With PET-OMat-S (machine-learned potential), we obtain for In4Ga2P3As3 (#8) (ε_[001] = +2%, uniaxial) an energy relative to the unstrained cell of 1.942 meV/atom and a uniaxial stress, positive in tension of 1.205 GPa. Calculations on 2H-PbI2 (+3% isotropic strain within the (0001) plane) with r2SCAN+rVV10 yield an energy relative to the unstrained cell of 6.311 meV/atom and a mean in-plane stress, positive in tension of 0.773 GPa. Calculations on bismuthinite (Bi2S3) (-2.4% isotropic strain within the (001) plane) with PBE+D3(BJ) yield a volume of 23.5 Å³ per atom. Experiment gives unstrained Bi2S3 (Pnma) a volume of 24.91 Å³/atom (diffraction). Calculations on CdHgZn2S4 (#8) with PBE yield a calculated smallest direct gap of 0.809 eV. With PBEsol, we obtain for Pb4Mg4S7Se (Cm) (+0.5% biaxial strain in the (100) plane) a lattice constant a of 16.47 Å, a lattice constant b of 8.684 Å, a lattice constant c of 6.041 Å, a density of 4.726 g/cm³, a mean distance to the nearest neighbour of 2.566 Å and a shortest distance from Mg to its first shell of neighbours of 2.443 Å. With PBEsol, we obtain for BaSrTi2O6 (I4mm) (remark: doubtful) a hole mass (harmonic mean over directions) of 1.162 m_e. Calculations on wurtzite GaN with PBEsol0 yield a calculated band gap of 3.62 eV. Experiment gives it a band gap of 3.4 eV (bulk). With PBEsol, we obtain for Hf3Zr2CN4 (#160) (-1% isotropic strain within the (10-10) plane) a lattice constant c of 38.90 Å, a density of 11.29 g/cm³, a mean distance to the nearest neighbour of 2.244 Å, a shortest distance from Hf to its first shell of neighbours of 2.217 Å, a longest distance from Hf to its first shell of neighbours of 2.300 Å and a strain normal to the (10-10) plane of 0.758 %. With PET-OMAD-S (machine-learned potential), we obtain for TaWC2 (P4/mmm) (-0.75% biaxial strain in the (001) plane) a volume of 10.5 Å³ per atom. Calculations on Ta3MoO6 (#146) (ε_[0001] = +0.5%, uniaxial) with PBEsol yield a volume of 11.2 Å³ per atom. With PBEsol, we obtain for KAs2 (#227) a bulk modulus of 48 GPa. With vdW-DF-cx, we obtain for h-BN a lowest optical phonon at the zone centre (negative if imaginary) of 58.62 cm⁻¹. With MACE-MPA-0 (machine-learned potential), we obtain for Mg2LaSbO6 (#148) a formation energy of -2.57 eV per atom. With WC, we obtain for YInO3 (R32) a calculated smallest direct gap of 2.618 eV. With PBE, we obtain for Si2CGe (#6) a density of states within about 0.4 eV of the Fermi level of 0.125 states/eV per atom. Calculations on Co3Cu (#65) with EAM (force field) (remark: without LO-TO splitting) yield a highest zone-center phonon of 310 cm⁻¹. Calculations on Ba8P4OH2 (I4/mmm) with PBEsol yield a formation energy of -1.13 eV per atom. With MACE-MPA-0 (machine-learned potential), we obtain for IrRhCo2 (R-3m) a volume of 13.0 Å³ per atom. Calculations on YHfRu2 (#123) (-1.2% isotropic strain within the (001) plane) with PW91 yield a calculated band gap of 0.00 eV. Calculations on sellaite (MgF2) with WC yield a lowest optical phonon at the zone centre (negative if imaginary) of 52.16 cm⁻¹. Calculations on MoReSn2S8 (P3m1) (-3% biaxial strain in the (0001) plane) with PBE+D3(BJ) yield a volume of 18.6 Å³ per atom. With PBEsol, we obtain for AgHgI2 (P3m1) a density of states within about 0.2 eV of the Fermi level of 0.935 states/eV per atom and a mean Fermi velocity of 2.126 10⁵ m/s. Calculations on AgCuAl (#156) (ε_[0001] = +2.4%, uniaxial) with PBEsol yield a lattice constant a of 2.792 Å, a lattice constant c of 6.562 Å, a density of 7.438 g/cm³, a mean distance to the nearest neighbour of 2.634 Å, a shortest distance from Al to its first shell of neighbours of 2.573 Å and a longest distance from Al to its first shell of neighbours of 2.826 Å. Calculations on CdCO3 (R-3c) (on the lattice of MnCO3) with SCAN yield a calculated band gap of 4.09 eV. Calculations on ZrAl8 (I4/mmm) with LDA yield a volume of 16.2 Å³ per atom. With r2SCAN, we obtain for TiTaMo4 (#10) (+1.5% equibiaxial strain in (001), other strain components zero) a density of states within about 0.2 eV of the Fermi level of 0.802 states/eV per atom, an energy relative to the unstrained cell of 10.23 meV/atom and a mean in-plane stress, positive in tension of 7.056 GPa. Calculations on Ba2ZrTiO6 (P4/mmm) (-1.5% uniaxial strain along [110]) with PET-OMat-S+D3(BJ) (machine-learned potential) yield a volume of 13.8 Å³ per atom. Calculations on CaGaGeH (#156) with HSE06 yield a calculated band gap of 0.98 eV. With rev-vdW-DF2, we obtain for MoReSe4 (#187) a formation energy of -0.38 eV per atom. With EDIP (force field), we obtain for 2H-SiC (P63mc) (started as wurtzite) an elastic constant C44 of 142.2 GPa and an energy relative to the P63mc structure of 0.00 meV/atom. Calculations on Ni2AgCu3 (#6) (+2.4% isotropic strain within the (001) plane) with PBEsol yield a lattice constant a of 4.521 Å, a lattice constant b of 2.654 Å, a lattice constant c of 6.155 Å, a density of 9.354 g/cm³, a mean distance to the nearest neighbour of 2.495 Å and a shortest distance from Cu to its first shell of neighbours of 2.460 Å. Calculations on MgZnO2 (#156) (+1.5% isotropic strain within the (0001) plane) with PBE yield a lowest optical phonon at the zone centre (negative if imaginary) of 134.2 cm⁻¹, a mean electronic relative permittivity of 3.809 and a long-wavelength refractive index (mean over directions) of 1.952.